Calculated properties

When rhombohedral Co-Ni compound CoNi3 in R-3m, no. 166 is calculated with MACE-MPA-0 (machine-learned potential), the V/N is 11.0 Å3/atom.
As measured, WIr3 (P63/mmc) has a volume of 14.35 Å³/atom (diffraction). When D019 WIr3 is calculated with DFT-r2SCAN, the V/N is 14.4 Å3/atom.
When orthorhombic lutetium scandium hafnium nitride Lu2ScHfN4 in Cmmm, no. 65 is calculated with DFT-r2SCAN, the V/N is 12.4 Å3/atom.
When Ca6HfSe2S6 in Fm-3m is calculated with DFT-r2SCAN, the V/N is 25.1 Å3/atom.
We ran DFT-PBEsol on tetragonal Sc-Zr-Ni compound Sc4ZrNi5 in P4/mmm, no. 123 and found that its V/N is 15.4 Å3/atom.
When hexagonal Ti3Fe3As2P in P-6, no. 174 is calculated with DFT-PBEsol, the V/N is 12.8 Å3/atom.
In the lab, AgGaTe2 (I-42d) shows a volume of 29.51 Å³/atom (diffraction). When chalcopyrite AgGaTe2 is calculated with DFT-PBEsol, the V/N is 29.8 Å3/atom.
When monoclinic Sc-Au-Al-Zn compound Sc3Au2Al2Zn2 in Cm, no. 8 is calculated with DFT-PBEsol, the V/N is 17.5 Å3/atom.
When BaPdCuGa2 in P4/nmm is calculated with r²SCAN+SOC, the V/N is 21.2 Å3/atom.
When rhombohedral Ti-Ta-Ru-Cu compound Ti4TaRu3Cu2 in R3m, no. 160 is calculated with DFT-PBEsol, the V/N is 14.4 Å3/atom.
When rhombohedral TlInB2O6 in R-3, no. 148 is calculated with DFT-PBEsol, the V/N is 11.0 Å3/atom.
We ran HSE12+SOC on tetragonal Y-Au-Al compound Y3Au2Al in P4/mmm, no. 123 and found that its V/N is 23.2 Å3/atom.
When monoclinic palladium gold tin antimonide PdAu2Sn2Sb2 in C2/m, no. 12 is calculated with DFT-PBEsol, the V/N is 22.8 Å3/atom.
We ran PET-OMat-S (machine-learned potential) on rhombohedral rubidium tungsten bromide RbWBr6 in R-3m, no. 166 and found that its V/N is 36.8 Å3/atom.
Measurements on FeNi (P4/mmm) find a volume of 11.49 Å³/atom (diffraction). We ran WC on tetrataenite (FeNi) and found that its V/N is 10.8 Å3/atom.
We ran DFT (LDA) on SnSO in Imma and found that its V/N is 18.2 Å3/atom.